Within DFT-PBEsol, Cd2HgSTe2 (P3m1) (remark: without LO-TO splitting) is found to have a highest-frequency Γ mode without LO–TO splitting of 258 cm-1.
Sr2MnO3 (Immm) (-1% uniaxial strain along [010]) was studied in DFT-PBEsol (remark: without LO-TO splitting), where its highest-frequency Γ mode without LO–TO splitting equals 574 cm-1.
Ga3AlP2As2 (Pmm2) (at 1 GPa) was studied in r²SCAN+D3(BJ) (remark: without LO-TO splitting), where its highest-frequency Γ mode without LO–TO splitting equals 440 cm-1.
Within DFT-HSE06, PbSiGe2 (C2/m) (remark: without LO-TO splitting) is found to have a highest-frequency Γ mode without LO–TO splitting of 383 cm-1.
Within SevenNet-l3i5 (machine-learned potential), YSeF (P4/nmm) (remark: without LO-TO splitting) is found to have a highest-frequency Γ mode without LO–TO splitting of 266 cm-1.
Within MACE-MPA-0 (machine-learned potential), CaMgPH (R-3m) (remark: without LO-TO splitting) is found to have a highest-frequency Γ mode without LO–TO splitting of 1097 cm-1.
Within DFT (LDA), Sb2S2Se (R-3m) (remark: without LO-TO splitting) is found to have a highest-frequency Γ mode without LO–TO splitting of 273 cm-1.
YLuO2H2 (P-4m2) was studied in DFT-PBEsol (remark: without LO-TO splitting), where its highest-frequency Γ mode without LO–TO splitting equals 1175 cm-1.
Within DFT-PBEsol, Ta3NbRh4In2 (Amm2) ((010)-plane biaxial strain: +0.8%) (remark: without LO-TO splitting) is found to have a highest-frequency Γ mode without LO–TO splitting of 239 cm-1.
AcSCl (F-43m) (+1% biaxial strain in the (111) plane) was studied in DFT-HSE06 (remark: without LO-TO splitting), where its highest-frequency Γ mode without LO–TO splitting equals 219 cm-1.
HgCd4SSe4 (R3m) (on the lattice of HgZn4SSe4) was studied in DFT-HSE06 (remark: without LO-TO splitting), where its highest-frequency Γ mode without LO–TO splitting equals 344 cm-1.
Within DFT-r2SCAN, BaLa2O3 (P-3m1) (remark: without LO-TO splitting) is found to have a highest-frequency Γ mode without LO–TO splitting of 322 cm-1.
NbRh3 (Pm-3m) was studied in DFT-HSE06 (remark: without LO-TO splitting), where its highest-frequency Γ mode without LO–TO splitting equals 234 cm-1.
Within MACE-MPA-0 (machine-learned potential), Sn5Ge2Si3 (Imm2) (-2.4% biaxial strain in the (100) plane, other dimensions held) (remark: without LO-TO splitting) is found to have a highest-frequency Γ mode without LO–TO splitting of 392 cm-1.
Na2TiTeO6 (R3) (-2.4% equibiaxial strain in (0001), other strain components zero) was studied in DFT-HSE06 (remark: without LO-TO splitting), where its highest-frequency Γ mode without LO–TO splitting equals 754 cm-1.
Within DFT-PBEsol, K3RbGe2As4 (Cm) (+1% uniaxial strain along [100]) (remark: without LO-TO splitting) is found to have a highest-frequency Γ mode without LO–TO splitting of 269 cm-1.
Li3Ta2BiO9 (P-3m1) was studied in MACE-MPA-0 (machine-learned potential) (remark: without LO-TO splitting), where its highest-frequency Γ mode without LO–TO splitting equals 883 cm-1.
Within MACE-MPA-0 (machine-learned potential), NbZr3Ga2 (Fmm2) (remark: without LO-TO splitting) is found to have a highest-frequency Γ mode without LO–TO splitting of 180 cm-1.
Within DFT-r2SCAN, BaMgAu (P-6m2) (remark: without LO-TO splitting) is found to have a highest-frequency Γ mode without LO–TO splitting of 220 cm-1.
CdInAsS (R3m) was studied in DFT-PBEsol (remark: without LO-TO splitting), where its highest-frequency Γ mode without LO–TO splitting equals 272 cm-1.
LaLuTa2O8 (C2) was studied in DFT-r2SCAN (remark: without LO-TO splitting), where its highest-frequency Γ mode without LO–TO splitting equals 815 cm-1.
gamma-TiAl (P4/mmm) was studied in WC (remark: without LO-TO splitting), where its highest-frequency Γ mode without LO–TO splitting equals 311 cm-1.
Within DFT-r2SCAN, TaAgZnIn (P4mm) (remark: without LO-TO splitting) is found to have a highest-frequency Γ mode without LO–TO splitting of 198 cm-1.
GeBiF5 (C2/c) was studied in DFT-r2SCAN (remark: without LO-TO splitting), where its highest-frequency Γ mode without LO–TO splitting equals 509 cm-1.
Pt4ZnGa3Ge4 (P-43m) was studied in DFT-PBEsol (remark: without LO-TO splitting), where its highest-frequency Γ mode without LO–TO splitting equals 201 cm-1.
Within DFT-r2SCAN, Na2Li2CaP2 (R-3m) (remark: without LO-TO splitting) is found to have a highest-frequency Γ mode without LO–TO splitting of 410 cm-1.
B1 AlN ((110)-plane biaxial strain: -3%) was studied in DFT-r2SCAN (remark: without LO-TO splitting), where its highest-frequency Γ mode without LO–TO splitting equals 602 cm-1. Experiment gives AlN (F-43m) a highest zone-centre phonon of 646 cm⁻¹ (film, infrared spectroscopic ellipsometry).
Within DFT (LDA), C54 TiGe2 (Fddd) (+1% biaxial strain in the (100) plane) (remark: without LO-TO splitting) is found to have a highest-frequency Γ mode without LO–TO splitting of 308 cm-1.
Within DFT-HSE06, hcp Cd (P63/mmc) (remark: without LO-TO splitting) is found to have a highest-frequency Γ mode without LO–TO splitting of 83 cm-1.
Ni2AuPb (Fm-3m) was studied in BEEF-vdW (remark: without LO-TO splitting), where its highest-frequency Γ mode without LO–TO splitting equals 156 cm-1.
In2Ga3N5 (I-4m2) was studied in DFT-HSE06 (remark: without LO-TO splitting), where its highest-frequency Γ mode without LO–TO splitting equals 686 cm-1.
NiSi2 (Fm-3m) was studied in vdW-DF3-opt2 (remark: without LO-TO splitting), where its highest-frequency Γ mode without LO–TO splitting equals 323 cm-1.